SrHI (P4/nmm, No. 129) (start: HSE06) was studied in derived from G0W0@HSE06, where its widening of HSE06's gap by G0W0 equals 1.32 eV.

Within DFT (r2SCAN), Na4ScO2F3 (C2/m, No. 12) is found to have a magnetic moment of 0.00 μB/atom.

In experiments on KSbO3 (R-3), the volume is 15.11 Å³/atom (diffraction). KSbO3 (I4132, No. 214) was studied in DFT (r2SCAN), where its volume equals 14.9 Å³/atom.

Within DFT (r2SCAN), PuB6 (Pm-3m) is found to have a magnetic moment of 0.00 μB/atom.

KY2CuSe4 (Cmcm, No. 63) was studied in DFT-PBE, where its formation energy equals -1.53 eV/atom.

Ba2Mg4PtHg3 (P4mm, No. 99) was studied in DFT (r2SCAN), where its volume equals 26.8 Å³/atom.

Within hybrid DFT (HSE06), KMg4AsP2 (R-3m, No. 166) is found to have a computed band gap of 2.05 eV.

Within r2SCAN+rVV10, Tl2SnSb2Se6 (P-3, No. 147) is found to have a bulk modulus of 32 GPa.

Bi4IrI3 (C2/m) was studied in r2SCAN+rVV10, where its density equals 8.23 g/cm³, its energy above competing phases equals 47 meV/atom and its cohesive energy equals 3.00 eV/atom.

La2Al3SiH2 (Imm2, No. 44) was studied in DFT (r2SCAN), where its volume equals 18.0 Å³/atom.

Within PBEsol, harmonic, elpasolite Cs2NaLaBr6 (Fm-3m) is found to have a lowest optical phonon at Γ (negative if imaginary) by PBEsol of -27 cm⁻¹, a highest phonon at Γ without the LO shift by PBEsol of 181 cm⁻¹, a lowest phonon among the waves that double the cell (negative if imaginary) by PBEsol of -26 cm⁻¹, a most imaginary phonon (negative, or 0 if there is none) by PBEsol of -27 cm⁻¹ and a top of the phonon spectrum by PBEsol of 210 cm⁻¹.

VCoB8 (P21/c, No. 14) was studied in DFT-PBE, where its volume equals 7.5 Å³/atom.

GdMgAu2 (P4/mmm, No. 123) was studied in DFT-PBE, where its bulk modulus equals 77 GPa.

Within DFT (r2SCAN), BaCuP7 (P21, No. 4) is found to have a magnetic moment of 0.00 μB/atom.

MnAs2O6 (P-31m, No. 162) was studied in PBEsol+DMFT at 600 K, paramagnetic, where its largest instantaneous local moment along one axis by DMFT equals 4.89 μB, its paramagnet's largest lasting local moment along one axis by DMFT equals 4.9 μB and its gap of the paramagnet by DMFT equals 3.3 eV.

BeThO3 (R-3c, No. 167) was studied in DFT (r2SCAN), where its density equals 7.08 g/cm³, its energy above competing phases equals 218 meV/atom and its cohesive energy equals 7.12 eV/atom.